First-principles data

Formula, Space group, Case, Functional, Remark, Result, measured
V2Ta3TiN6, "R32, #155", -, PET-OMat-S (machine-learned potential), -, bulk modulus 327 GPa, -
Mg3ZnO4, Pmmm, -2.4% biaxial strain in the (001) plane, vdW-DF2, -, volume 9.9 Å³/atom, -
Zn3CdMgSe5, "Imm2, #44", -, DFT (r2SCAN), -, energy of formation -0.94 eV/atom, -
V3NbTa, "Cm, #8", P = 12 GPa, MS0, -, volume 14.3 Å³/atom, -
InNaRb2I2Cl2, "P2/m, #10", -, DFT-PBEsol, -, hole mass (harmonic mean over directions) 1.433 m_e; shear modulus (Hill average) 6.49 GPa; Young's modulus (Hill average) 17.03 GPa; highest zone-centre vibration of the computed cell 165.2 cm⁻¹; Poisson's ratio (Hill average) 0.313; longitudinal speed of sound in a polycrystal 2.598 km/s, -
NiIrSi2, "Pmn21, #31", -, mBEEF, doubtful: it includes the strain energy of another functional's geometry, energy of formation -0.59 eV/atom, -
In3Ni2, "P-3m1, #164", -, DFT (r2SCAN), -, lowest optical phonon at the zone centre (negative if imaginary) 112.0 cm⁻¹, -
Be2F3I, Cm, -, rVV10, without LO-TO splitting, top optical phonon 989 cm-1, -
AgCu2Sr2, "Immm, #71", -, PET-OMAD-S (machine-learned potential), -, bulk modulus 43 GPa, -
Al2Cd3ZnBa2Si2, "C2, #5", -, mBEEF, doubtful: it includes the strain energy of another functional's geometry, energy of formation -0.27 eV/atom, -
In4AlPAs4, Imm2, -, DFT-PBEsol, -, volume 26.4 Å³/atom, -
B1 indium nitride, -, shear strain of +4.5% between the [110] and [001] directions, GFN1-xTB (tight binding), without LO-TO splitting, top optical phonon 259 cm-1, "InN (F-43m): highest zone-centre phonon 457 cm⁻¹ (film, Raman scattering)"
Cd4S3Te, "Pm, #6", -, DFT (r2SCAN), -, calculated band gap 0.81 eV, -
PbSn2Si5, "Cm, #8", -, hybrid DFT (HSE06), -, hole mass (harmonic mean over directions) 0.111 m_e; energy of mixing from Sn3Si5 and Pb3Si5 in the Cm structure 3.316 meV/atom, -
Ga3Au4, "I4/mmm, #139", -, DFT-PBEsol, without LO-TO splitting, top optical phonon 228 cm-1, -
Pt2ZrHfS6Se2, "Cm, #8", -, PET-OMAD-S+D3(BJ) (machine-learned potential), -, bulk modulus 56 GPa, -